crystal & symmetry & case & functional & remark & result & experimental value \\
\hline
Nb$_{4}$CN$_{2}$ & I4/mmm & - & GGA-PBE & - & density of states within about 0.2 eV of the Fermi level 0.473 states/eV per atom & - \\
NbZr2O6 & I4/mmm & +2.4% biaxial strain in the (110) plane & GGA-PBE & - & density of states within about 0.2 eV of the Fermi level 0.579 states/eV per atom; energy relative to the unstrained cell 20.22 meV/atom; mean in-plane stress, positive in tension 12.29 GPa & - \\
Ba2MnVO6 & Pmm2 & +3% biaxial strain in the (001) plane & GGA-PBEsol & - & density of states within about 0.2 eV of the Fermi level 0.179 states/eV per atom; spin polarisation near the Fermi level 43.69 %; largest spin moment on one atom 3.006 μB; mean in-plane stress, positive in tension 6.266 GPa & - \\
SnZnSe$_{2}$ & P4mm & in the SnZnS$_{2}$ lattice & vdW-DF-cx & - & density of states within about 0.2 eV of the Fermi level 0.293 states/eV per atom; mean Fermi velocity 4.994 10⁵ m/s & - \\
MoO$_{2}$ & P4$_{2}$/mnm & in the PbO$_{2}$ lattice & r²SCAN & - & density of states within about 0.2 eV of the Fermi level 0.227 states/eV per atom; spin polarisation near the Fermi level 100 %; largest spin moment on one atom 1.974 μB & - \\
Cd$_{7}$Ge & P4/mmm & - & SCAN & - & density of states within about 0.2 eV of the Fermi level 0.382 states/eV per atom & - \\
Ir & - & - & LDA & - & density of states within about 0.2 eV of the Fermi level 0.884 states/eV per atom; mean Fermi velocity 8.158 10⁵ m/s; shear modulus (Hill average) 247.8 GPa; Young's modulus (Hill average) 617.8 GPa; elastic constant C11 665.4 GPa; elastic constant C12 276.2 GPa & shear modulus = 210 GPa (fcc, 293 K), Young's modulus = 528 GPa, C11 = 600 GPa (single crystal, 294 K), C12 = 242 GPa (fcc, 298 K) \\
PtAg4 & Im-3m & - & GGA-PBE & - & density of states within about 0.2 eV of the Fermi level 0.261 states/eV per atom & - \\
ordered TiTa$_{0.5}$Nb$_{0.5}$Ru$_{2}$ & P4/mmm & - & rev-vdW-DF2 & doubtful & density of states within about 0.2 eV of the Fermi level 0.867 states/eV per atom & - \\
HfRh$_{3}$ & Pm$\bar{3}$m & under biaxial strain of -3.6% in the (001) plane & LDA & - & density of states within about 0.2 eV of the Fermi level 0.897 states/eV per atom; mean Fermi velocity 4.401 10⁵ m/s & - \\
CaPtBi & P$\bar{6}$m2 & under an applied pressure of 2 GPa & GGA-PBEsol & - & density of states within about 0.2 eV of the Fermi level 0.236 states/eV per atom; mean Fermi velocity 8.353 10⁵ m/s & - \\
NbSnS$_{3}$Se & P3m1 & - & PBE+D3(BJ) & - & density of states within about 0.2 eV of the Fermi level 0.365 states/eV per atom & - \\